{"formula": "Ta7BiO19", "sg": "P-6c2, No. 188", "xc": "DFT-HSE06", "calculated band-gap energy [eV]": 4.45}
{"formula": "PbCaSr", "sg": "Pnma, No. 62", "xc": "derived from AMSET without the carriers' screening of phonons (r2SCAN's bands fitted to HSE06's, with spin-orbit coupling), and from the phonons' Boltzmann equation (r2SCAN)", "maximum p-type thermoelectric figure of merit at 900 K (κL scaled from 300 K)": 0.64}
{"formula": "Sm4N2S3", "sg": "C2/m, No. 12", "xc": "DFT-r2SCAN", "average volume per atom [Å³/atom]": 22.8, "observed": "volume 22.37 Å³/atom (diffraction)"}
{"formula": "Ba5Sb2O2", "sg": "P4/mmm", "xc": "r2SCAN+rVV10", "modulus of rigidity [GPa]": 17, "Young's modulus (Y) [GPa]": 46}
{"formula": "Ga4S", "sg": "I4/m", "xc": "r2SCAN+rVV10, with independent particles", "thin-film extinction coefficient (k) at λ = 193 nm": 2.27, "193 nm refractive index (RI) of the film": 0.56}
{"formula": "tetragonal TiCaO3", "xc": "DFT-r2SCAN", "calculated band-gap energy [eV]": 2.73, "observed": "TiCaO3 (orthorhombic, Pnma): band gap 3.6 eV"}
{"formula": "chalcopyrite SnBeAs2", "xc": "MPB, on r2SCAN with the gap of HSE06", "smallest distance between the centers of two waveguides for 1550 nm light [nm]": 1012}
{"formula": "Sn2ZnHgAs4", "sg": "I-4, No. 82", "xc": "r2SCAN+rVV10", "thermal-conductivity-weighted median phonon mean free path at 300 K from r2SCAN BTE calculations [nm]": 104.9, "relative weight of four-phonon processes in the scattering of heat-conducting phonons at 300 K (r2SCAN Boltzmann transport) [%]": 26.4}
{"formula": "TeSO5", "sg": "P-1, No. 2", "xc": "AMSET (on r2SCAN's bands)", "μe in the photodiode [cm²/Vs]": 0.8, "mobility μp of holes in the photodiode material [cm²/Vs]": 0.9}
{"formula": "Ga2MgSiN4", "sg": "Pmn2_1, No. 31", "xc": "r2SCAN+rVV10", "remark": "without LO-TO splitting", "ω_max(Γ) [cm-1]": 857}
{"formula": "orthorhombic SiAs2", "xc": "strained cells' levels (r2SCAN, without spin-orbit coupling)", "hole deformation potential [eV]": 3.3}
{"formula": "VSnO4", "sg": "C2/m, No. 12", "xc": "DFT-r2SCAN", "net magnetic moment μ [μB per atom]": 0.17}